Calculated properties

BLYP run on V3S4 (trivanadium tetrasulfide) [C2/m, no. 12] finished: cell volume per atom = 17 Å³ per atom [measured: volume 15.62 Å³/atom (diffraction)]
hybrid DFT (HSE06) run on Fe2Bi3SbF16 [Cm, no. 8] finished: cell volume per atom = 15 Å³ per atom
DFT-PBEsol run on InSbSe2 [R-3m] finished: cell volume per atom = 26 Å³ per atom
PET-MAD-S 1.6 (machine-learned potential) run on InBr2 (indium(II) bromide) [Pnna, no. 52] finished: cell volume per atom = 36 Å³ per atom
PET-MAD-S 1.6 (machine-learned potential) run on Mg6InGa5 [C2/m] finished: cell volume per atom = 19 Å³ per atom
DFT (r2SCAN) run on ordered CaAuMg1.5Zn0.5Ga [C2, no. 5] finished: cell volume per atom = 21 Å³ per atom
DFT-PBEsol run on Cu5Sn [R32] finished: cell volume per atom = 13 Å³ per atom
DFT (r2SCAN) run on Zn2Al3InSi2N8 [C2] finished: cell volume per atom = 11 Å³ per atom